## Sc₄In₃N₇ (I4/mmm)
r2SCAN meta-GGA results
V/N: 12.0 Å³ per atom

## RhNi6Ag (P4/mmm)
PET-OMat-S (machine-learned potential) results
V/N: 12.1 Å³ per atom

## Pt₅CuP (P4/mmm), -1.2% uniaxial strain along [100]
r2SCAN meta-GGA results
V/N: 14.8 Å³ per atom

## Nb₅Pb (Cmmm), -0.5% biaxial strain in the (010) plane
r2SCAN meta-GGA results
unit-cell edge length a: 4.654 Å
unit-cell parameter b: 13.91 Å
unit-cell edge length c: 3.480 Å
theoretical density: 9.903 g/cm³
average nearest-neighbor distance: 2.847 Å
distance from lead to the closest atom in its first coordination shell: 2.906 Å

## lead monoxide (Fm3̄m)
vdW-DF2 results
bulk modulus B: 81 GPa
measured: PbO (massicot (β-PbO), Pbcm): bulk modulus 23 GPa (298 K, isothermal)

## chalcopyrite silver indium diselenide, +0.5% biaxial strain in the (110) plane
PBE0 results
calculated lowest direct bandgap: 1.567 eV
measured: unstrained AgInSe2 (chalcopyrite, I-42d): band gap 1.24 eV (direct)

## Be2SSe (I-42d), -3% biaxial strain in the (100) plane
GLLB-SC results
directionally averaged hole effective mass (harmonic mean): 0.445 m0

## Ni₂CuSn₄ (R3̄m)
r2SCAN meta-GGA results
theoretical density: 8.331 g/cm³
average nearest-neighbor distance: 2.576 Å
unit-cell edge length a: 4.180 Å
unit-cell edge length c: 25.91 Å
average nearest-neighbor distance at the 8-coordinate Cu site: 2.684 Å

## ZrFeCo4 (F-43m)
SevenNet-0 (machine-learned potential) results
V/N: 12.8 Å³ per atom

## TiNbNi₂Cu₂ (P3̄m1)
PET-OMat-S (machine-learned potential) results
bulk modulus B: 163 GPa

## TlMnBr₃ (Pm3̄m)
DFT (PBEsol) results
calculated band gap: 2.04 eV

## MnPt₂Ni₃ (Pmmm), at 4 GPa
r2SCAN meta-GGA results
unit-cell edge length a: 2.691 Å
unit-cell parameter b: 3.535 Å
unit-cell edge length c: 7.972 Å
theoretical density: 13.61 g/cm³
average nearest-neighbor distance: 2.581 Å

## ZrNb₃Os (R3m)
DFT-LDA results
average DOS within approximately ±0.2 eV of the Fermi level: 0.895 states/eV per atom

## C2H7ClN4O5 (P21/c), at 4 GPa
rVV10 results
V/N: 8.2 Å³ per atom

## Co₃Mn₂Pd₂Ni (P4̄m2)
PBEsol+SOC results
magnetization M: 1.55 μ_B/atom

## 2H-silicon carbide (P6₃mc), started as wurtzite
DFT (PBEsol) results
V/N: 10.3 Å³ per atom
measured: volume 10.34 Å³/atom (diffraction)